r2SCAN gives KTaO3 (potassium metatantalate) (Pm-3m) a frequency of the highest optical mode at Γ in the computed cell of 929.4 1/cm.
PBEsol predicts that SnSi11 (P-4m2) (+3% biaxial strain in the (001) plane) has an elastic strain energy of 17.06 meV per atom and a half-trace of the in-plane stress tensor (compression negative) of 4.127 GPa.
PBEsol gives WRuAgAl (F-43m) (remark: doubtful: it includes the strain energy of another functional's geometry) a heat of formation of 0.19 eV/atom.
r2SCAN+rVV10 predicts that InGaNAs (Pmm2) has a theoretical E_g of 0.00 eV.
PBE+U predicts that SrNi2Al2O6 (I4/mcm) has a maximum local spin moment of 1.760 μB.
LDA gives rutile TiO2 (P42/mnm) (+1.5% biaxial strain in the (110) plane) a frequency of the lowest Γ-point optical mode (negative values denote imaginary frequencies) of -104.1 1/cm, an average high-frequency dielectric constant of 8.129 and a n_avg (long-wavelength limit, mean over directions) of 2.851. Experimentally, unstrained TiO2 (rutile, P42/mnm) has an electronic permittivity of 7 (single crystal, direction not clearly stated) and a refractive index of 2.584 (at 618 nm).
LDA predicts that YCuAs2 (P4/nmm) has an electronic DOS in a window of about ±0.2 eV centered on the Fermi energy of 0.260 states/eV per atom.
PBEsol predicts that CuTaS3 (Pnma) (+2.4% biaxial strain in the (001) plane) has a conduction-band effective mass of 1.08 m_0.
r2SCAN predicts that Sr4CaMn5O15 (P2/m) has a net spin moment of 0.13 μB/atom.
r2SCAN+D3(BJ) predicts that CuC5N3H4S (P21) has a conduction-band effective mass of 5.69 m_0.
PBE+D3(BJ) gives Mo2VReS8 (Pmm2) (+1% (010) biaxial strain) an electronic DOS in a window of about ±0.4 eV centered on the Fermi energy of 0.410 states/eV per atom, an elastic strain energy of 2.114 meV per atom and a half-trace of the in-plane stress tensor (compression negative) of 2.211 GPa.
SCAN predicts that Na2Be2AsSb (P-6m2) has a hole conductivity effective mass (directional harmonic mean) of 0.308 m_0.
SevenNet-0+D3(BJ) (machine-learned potential) gives W2SSeTe2 (P3m1) a frequency of the lowest Γ-point optical mode (negative values denote imaginary frequencies) of 15.21 1/cm.
rigid-ion Morse (force field) gives Li4GeO4 (lithium orthogermanate) (P-1) an average volume per atom of 10.3 Å3/atom. In experiments on Li4GeO4 (Cmcm), the volume is 9.60 Å³/atom (diffraction).
r2SCAN predicts that Cs2PbGeO4 (C2) (remark: doubtful) has a hole conductivity effective mass (directional harmonic mean) of 4.052 m_0.
PBE predicts that MgSn2CdS4 (Cmmm) (at 6 GPa) has an average volume per atom of 20.5 Å3/atom.
PET-MAD-S 1.6 (machine-learned potential) gives Sc3In2N5 (I4/mmm) (+1% biaxial strain in the (001) plane) an average volume per atom of 12.0 Å3/atom.
PBE gives ScFe6Sn6 (P6/mmm) a maximum local spin moment of 2.300 μB.
PBEsol gives CaYSbS (P4/mmm) a heat of formation of -1.60 eV/atom.
LDA predicts that ScGe2SbTe5 (P3m1) has a heat of formation of -0.41 eV/atom.
PET-OMat-S (machine-learned potential) gives ordered Hf0.5Zr0.5Pt2 (F-43m) an average volume per atom of 17.6 Å3/atom.
PBE gives MgTe (magnesium telluride) (P6_422) a ρ of 4.144 g/cm3, an average nearest-neighbor distance of 2.844 angstrom, a cell length a of 4.473 angstrom, a length of lattice vector c of 10.54 angstrom and an average Mg-site bond length (4 nearest neighbors) of 2.844 angstrom. Experiment gives MgTe (phase not stated) a density of 3.86 g/cm³ (hexagonal).
PBE+D3(BJ) gives ordered MoS0.5Se1.5 (P-3m1) (+1.6% (0001) biaxial strain) a cell length a of 3.296 angstrom, a length of lattice vector c of 24.99 angstrom, a ρ of 6.509 g/cm3, an average nearest-neighbor distance of 2.497 angstrom, a smallest first-neighbour distance of molybdenum of 2.425 angstrom and a longest Mo bond length in the first coordination shell of 2.539 angstrom.
r2SCAN+rVV10 predicts that HfTi2NbN4 (Pmm2) has an electronic DOS in a window of about ±0.2 eV centered on the Fermi energy of 0.386 states/eV per atom.
SevenNet-0 (machine-learned potential) gives WMoCo6 (P-6m2) (+3% uniaxial strain along [11-20]) an elastic strain energy of 5.827 meV per atom and a uniaxial stress σ (positive in tension) of 4.821 GPa.
PBEsol gives CsLuC2O6 (C2/c) (-1% axial strain in the [100] direction) a theoretical E_g^dir of 4.581 eV.
PBE+D4 gives Al4TeSeS2 (R3m) a theoretical E_g^dir of 1.128 eV.
r2SCAN gives ordered In0.4Ga0.6As (Imm2) (biaxially strained by -2.4% in the (001) plane, cell otherwise fixed) a theoretical E_g of 0.69 eV. When In0.4Ga0.6As (alloy, F-43m) is measured, the band gap is 0.9 eV (polycrystal, direct, n-type, extrapolated to 0 K, optical absorption).
PBE+U gives KVW2O9 (Cmmm) a cell length a of 7.472 angstrom, a lattice constant b of 12.70 angstrom and a length of lattice vector c of 3.832 angstrom.
vdW-DF2 gives TiTaW2Mo4 (P4/mmm) an electronic DOS in a window of about ±0.2 eV centered on the Fermi energy of 0.641 states/eV per atom.
revPBE+D3(BJ) predicts that Zn2As2O7 (zinc pyroarsenate) (C2/m) has a theoretical E_g of 1.84 eV.
PET-OMAD-S (machine-learned potential) predicts that HgZn3Se2Te2 (P3m1) (+1.5% (0001) biaxial strain) has an elastic strain energy of 3.030 meV per atom and a half-trace of the in-plane stress tensor (compression negative) of 1.193 GPa.